Calculated properties

We ran MACE-MPA-0 (machine-learned potential) on tetragonal FeNiPt6 (P4/mmm, tetragonal) and found that its shear modulus (VRH average) is 87.10 GPa, its isotropic Young's modulus in the Voigt–Reuss–Hill (VRH) scheme is 233.4 GPa, its largest normal-mode wavenumber at the simulation cell's Brillouin-zone center is 214.4 cm^-1, its Poisson's ratio from the Hill-averaged bulk and shear moduli is 0.340, its polycrystalline longitudinal elastic wave velocity v_l is 4.461 km s⁻¹ and its aggregate shear-wave velocity V_S is 2.198 km s⁻¹.

We ran PET-OMat-S (machine-learned potential) on orthorhombic GeLa4P2Se (Imma, orthorhombic) and found that its shear modulus (VRH average) is 34.06 GPa, its isotropic Young's modulus in the Voigt–Reuss–Hill (VRH) scheme is 86.83 GPa, its largest normal-mode wavenumber at the simulation cell's Brillouin-zone center is 248.1 cm^-1, its total-energy difference E − E(ordered P2/m) is 0.256 meV atom⁻¹, its Poisson's ratio from the Hill-averaged bulk and shear moduli is 0.275 and its polycrystalline longitudinal elastic wave velocity v_l is 4.431 km s⁻¹.

When rhombohedral Br6Cu2Te (R-3, rhombohedral) is calculated with rev-vdW-DF2, the shear modulus (VRH average) is 8.05 GPa, the isotropic Young's modulus in the Voigt–Reuss–Hill (VRH) scheme is 20.88 GPa, the C11 is 39.08 GPa, the C12 is 16.26 GPa and the C13 is 7.89 GPa.

We ran MACE-MPA-0 (machine-learned potential) on monoclinic AsCa2LaO6 (P2_1/c, monoclinic) and found that its shear modulus (VRH average) is 54.86 GPa, its isotropic Young's modulus in the Voigt–Reuss–Hill (VRH) scheme is 143.9 GPa, its Poisson's ratio from the Hill-averaged bulk and shear moduli is 0.312, its polycrystalline longitudinal elastic wave velocity v_l is 6.437 km s⁻¹, its aggregate shear-wave velocity V_S is 3.367 km s⁻¹ and its Debye temperature from elastic wave velocities is 472.3 K.

We ran PET-OMat-S (machine-learned potential) on monoclinic Au4La3Si4Y (C2/m, monoclinic) and found that its shear modulus (VRH average) is 38.86 GPa, its isotropic Young's modulus in the Voigt–Reuss–Hill (VRH) scheme is 101.4 GPa, its Poisson's ratio from the Hill-averaged bulk and shear moduli is 0.305, its polycrystalline longitudinal elastic wave velocity v_l is 4.029 km s⁻¹, its aggregate shear-wave velocity V_S is 2.135 km s⁻¹ and its Debye temperature from elastic wave velocities is 250.5 K.

When Sr2YFeO6 (Fm-3m) is calculated with vdW-DF2, the shear modulus (VRH average) is 51.03 GPa, the isotropic Young's modulus in the Voigt–Reuss–Hill (VRH) scheme is 135.4 GPa, the C11 is 212.5 GPa, the C12 is 89.26 GPa, the C44 is 44.96 GPa and the largest atomic spin magnetic moment is 2.315 Bohr magnetons.

When trigonal C8Si5Ta3 (P3m1, trigonal) is calculated with MACE-MPA-0 (machine-learned potential), the shear modulus (VRH average) is 77.94 GPa, the isotropic Young's modulus in the Voigt–Reuss–Hill (VRH) scheme is 204.3 GPa, the C11 is 315.2 GPa, the C12 is 115.7 GPa, the C13 is 116.2 GPa and the C33 is 291.0 GPa.

When cubic CdCl3Cs (Pm-3m, cubic) is calculated with LDA, the shear modulus (VRH average) is 18.81 GPa, the isotropic Young's modulus in the Voigt–Reuss–Hill (VRH) scheme is 49.11 GPa, the C11 is 79.39 GPa, the C12 is 23.48 GPa, the C44 is 14.35 GPa and the Poisson's ratio from the Hill-averaged bulk and shear moduli is 0.306.

When SrNiPdAlSi (Pma2) is calculated with MACE-MPA-0 (machine-learned potential), the shear modulus (VRH average) is 37.18 GPa, the isotropic Young's modulus in the Voigt–Reuss–Hill (VRH) scheme is 96.48 GPa, the Poisson's ratio from the Hill-averaged bulk and shear moduli is 0.297, the polycrystalline longitudinal elastic wave velocity v_l is 4.808 km s⁻¹, the aggregate shear-wave velocity V_S is 2.582 km s⁻¹ and the Debye temperature from elastic wave velocities is 325.6 K.

We ran PET-OMat-S (machine-learned potential) on trigonal Al3As2In3P4 (P3m1, trigonal) and found that its shear modulus (VRH average) is 35.10 GPa, its isotropic Young's modulus in the Voigt–Reuss–Hill (VRH) scheme is 89.11 GPa, its C11 is 116.0 GPa, its C12 is 41.14 GPa, its C13 is 33.76 GPa and its C33 is 130.4 GPa.

When orthorhombic Ag3PSe4 (Pmn2_1, orthorhombic) is calculated with PBEsol, the shear modulus (VRH average) is 12.31 GPa, the isotropic Young's modulus in the Voigt–Reuss–Hill (VRH) scheme is 34.01 GPa, the Poisson's ratio from the Hill-averaged bulk and shear moduli is 0.382, the polycrystalline longitudinal elastic wave velocity v_l is 3.283 km s⁻¹ and the aggregate shear-wave velocity V_S is 1.436 km s⁻¹.

When tetragonal Al5CoRu5Ta (I-4m2, tetragonal) is calculated with PET-OMat-S (machine-learned potential), the shear modulus (VRH average) is 107.4 GPa, the isotropic Young's modulus in the Voigt–Reuss–Hill (VRH) scheme is 274.0 GPa, the C11 is 345.3 GPa, the C12 is 125.6 GPa, the C13 is 134.9 GPa and the C33 is 351.2 GPa.

We ran SOGGA on HgInAsS (R3m) and found that its shear modulus (VRH average) is 21.50 GPa, its isotropic Young's modulus in the Voigt–Reuss–Hill (VRH) scheme is 57.39 GPa, its C11 is 90.63 GPa, its C12 is 41.70 GPa, its C13 is 38.31 GPa and its C33 is 102.5 GPa.

We ran MACE-MPA-0 (machine-learned potential) on trigonal C4GeNb2Ti (P3m1, trigonal) and found that its shear modulus (VRH average) is 33.13 GPa, its isotropic Young's modulus in the Voigt–Reuss–Hill (VRH) scheme is 92.76 GPa, its C11 is 241.3 GPa, its C12 is 139.4 GPa, its C13 is 150.2 GPa and its C33 is 143.0 GPa.

In experiments on OSr (Fm-3m), the shear modulus is 58.7 GPa, the Young's modulus is 146.9 GPa (240 K, Hill average of single-crystal elastic constants), the C11 is 173 GPa (NaCl type, single crystal, 298 K, adiabatic), the C12 is 47 GPa and the C44 is 59.5 GPa (single crystal, 200 K). When rock salt OSr (Fm-3m, cubic) is calculated with LDA, the shear modulus (VRH average) is 63.73 GPa, the isotropic Young's modulus in the Voigt–Reuss–Hill (VRH) scheme is 158.7 GPa, the C11 is 207.8 GPa, the C12 is 51.81 GPa and the C44 is 55.65 GPa.

We ran SevenNet-0 (machine-learned potential) on rhombohedral Fe3N2 (R-3c, rhombohedral) and found that its shear modulus (VRH average) is 38.10 GPa, its isotropic Young's modulus in the Voigt–Reuss–Hill (VRH) scheme is 106.6 GPa, its C11 is 229.7 GPa, its C12 is 171.1 GPa, its C13 is 151.8 GPa and its C33 is 191.2 GPa.

We ran PET-OMat-S+D3(BJ) (machine-learned potential) on monoclinic ordered Hf0.25Zr0.75S0.75Se1.25 (Cm, monoclinic) and found that its shear modulus (VRH average) is 27.62 GPa, its isotropic Young's modulus in the Voigt–Reuss–Hill (VRH) scheme is 67.25 GPa and its Poisson's ratio from the Hill-averaged bulk and shear moduli is 0.217.

When tetragonal CoGa2Ir (P4/mmm, tetragonal) is calculated with MACE-MPA-0 (machine-learned potential), the shear modulus (VRH average) is 65.28 GPa, the isotropic Young's modulus in the Voigt–Reuss–Hill (VRH) scheme is 177.1 GPa, the C11 is 269.6 GPa, the C12 is 167.7 GPa, the C13 is 177.4 GPa and the C33 is 269.4 GPa.

When tetragonal Pd4RuSc5 (P4/mmm, tetragonal) is calculated with SevenNet-l3i5 (machine-learned potential), the shear modulus (VRH average) is 26.38 GPa, the isotropic Young's modulus in the Voigt–Reuss–Hill (VRH) scheme is 73.94 GPa, the C11 is 156.5 GPa, the C12 is 109.9 GPa, the C13 is 110.4 GPa and the C33 is 152.9 GPa.

We ran SevenNet-0 (machine-learned potential) on Ag6SeO6 (R-3) (remark: doubtful: it relaxed to a cell whose proportions differ from the given one's by over 8%) and found that its shear modulus (VRH average) is 8.97 GPa, its isotropic Young's modulus in the Voigt–Reuss–Hill (VRH) scheme is 25.62 GPa, its C11 is 66.84 GPa, its C12 is 48.89 GPa, its C13 is 58.81 GPa and its C33 is 67.89 GPa.

When tetragonal CSe2 (P4_2/mnm, tetragonal) is calculated with optB88-vdW, the shear modulus (VRH average) is 1.96 GPa, the isotropic Young's modulus in the Voigt–Reuss–Hill (VRH) scheme is 5.36 GPa, the C11 is 6.95 GPa, the C12 is 5.92 GPa and the C13 is 6.37 GPa.

When orthorhombic N2OTi2 (Cmc2_1, orthorhombic) is calculated with PBEsol, the shear modulus (VRH average) is 28.01 GPa, the isotropic Young's modulus in the Voigt–Reuss–Hill (VRH) scheme is 77.10 GPa, the Poisson's ratio from the Hill-averaged bulk and shear moduli is 0.377, the polycrystalline longitudinal elastic wave velocity v_l is 7.040 km s⁻¹, the aggregate shear-wave velocity V_S is 3.133 km s⁻¹ and the Debye temperature from elastic wave velocities is 415.4 K.

We ran MACE-MPA-0 (machine-learned potential) on monoclinic CoN2O8Sr2 (C2/m, monoclinic) and found that its shear modulus (VRH average) is 18.85 GPa, its isotropic Young's modulus in the Voigt–Reuss–Hill (VRH) scheme is 51.04 GPa, its Poisson's ratio from the Hill-averaged bulk and shear moduli is 0.354, its polycrystalline longitudinal elastic wave velocity v_l is 4.782 km s⁻¹, its aggregate shear-wave velocity V_S is 2.274 km s⁻¹ and its Debye temperature from elastic wave velocities is 318.5 K.

When rhombohedral F6TlU (R-3, rhombohedral) is calculated with r2SCAN (remark: doubtful), the shear modulus (VRH average) is 9.59 GPa, the isotropic Young's modulus in the Voigt–Reuss–Hill (VRH) scheme is 24.94 GPa, the C11 is 46.70 GPa, the C12 is 16.64 GPa, the C13 is 6.50 GPa and the C33 is 38.06 GPa.

We ran PET-MAD-S 1.6 (machine-learned potential) on hexagonal AsBiK4Na2 (P-6m2, hexagonal) and found that its shear modulus (VRH average) is 9.92 GPa, its isotropic Young's modulus in the Voigt–Reuss–Hill (VRH) scheme is 24.09 GPa, its C11 is 29.79 GPa, its C12 is 8.75 GPa, its C13 is 6.48 GPa and its C33 is 24.46 GPa.

We ran MACE-MPA-0 (machine-learned potential) on Co2PdFe4 (I4mm) and found that its shear modulus (VRH average) is 80.22 GPa, its isotropic Young's modulus in the Voigt–Reuss–Hill (VRH) scheme is 209.6 GPa, its C11 is 244.3 GPa, its C12 is 140.1 GPa, its C13 is 153.8 GPa and its C33 is 237.4 GPa.

When Au4NiCd (P4/mmm) is calculated with MACE-MPA-0 (machine-learned potential), the shear modulus (VRH average) is 21.00 GPa, the isotropic Young's modulus in the Voigt–Reuss–Hill (VRH) scheme is 59.45 GPa, the C11 is 124.2 GPa, the C12 is 107.4 GPa, the C13 is 116.3 GPa and the C33 is 137.5 GPa.

We ran rigid-ion Morse (force field) on tetragonal Ba4O10Sn3 (I4/mmm, tetragonal) and found that its shear modulus (VRH average) is 64.60 GPa, its isotropic Young's modulus in the Voigt–Reuss–Hill (VRH) scheme is 165.5 GPa, its C11 is 229.3 GPa, its C12 is 78.96 GPa, its C13 is 75.01 GPa and its C33 is 218.2 GPa.

We ran PET-OMat-S (machine-learned potential) on monoclinic CoGePd3Si3 (Pm, monoclinic) and found that its shear modulus (VRH average) is 56.92 GPa, its isotropic Young's modulus in the Voigt–Reuss–Hill (VRH) scheme is 151.1 GPa, its Poisson's ratio from the Hill-averaged bulk and shear moduli is 0.328, its polycrystalline longitudinal elastic wave velocity v_l is 5.399 km s⁻¹, its aggregate shear-wave velocity V_S is 2.734 km s⁻¹ and its Debye temperature from elastic wave velocities is 373.4 K.

When Pt (Fm-3m) is measured, the shear modulus is 60.4 GPa (polycrystal). When Pt (fcc, Fm-3m) is measured, the Young's modulus is 166 GPa. When rhombohedral Pt (R-3m, rhombohedral) is calculated with EAM (force field), the shear modulus (VRH average) is 59.05 GPa, the isotropic Young's modulus in the Voigt–Reuss–Hill (VRH) scheme is 165.1 GPa, the C11 is 385.7 GPa, the C12 is 247.1 GPa, the C13 is 208.4 GPa and the C33 is 333.0 GPa.

We ran SevenNet-l3i5+D3(BJ) (machine-learned potential) on trigonal Cl6CsIrNi (P312, trigonal) and found that its shear modulus (VRH average) is 8.97 GPa, its isotropic Young's modulus in the Voigt–Reuss–Hill (VRH) scheme is 23.93 GPa, its C11 is 44.87 GPa, its C12 is 17.52 GPa, its C13 is 16.19 GPa and its C33 is 30.98 GPa.

When orthorhombic LaMg2Rh (Cmcm, orthorhombic) is calculated with PET-MAD-S 1.6 (machine-learned potential), the shear modulus (VRH average) is 25.44 GPa, the isotropic Young's modulus in the Voigt–Reuss–Hill (VRH) scheme is 65.05 GPa, the Poisson's ratio from the Hill-averaged bulk and shear moduli is 0.279, the polycrystalline longitudinal elastic wave velocity v_l is 3.954 km s⁻¹, the aggregate shear-wave velocity V_S is 2.191 km s⁻¹ and the Debye temperature from elastic wave velocities is 256.4 K.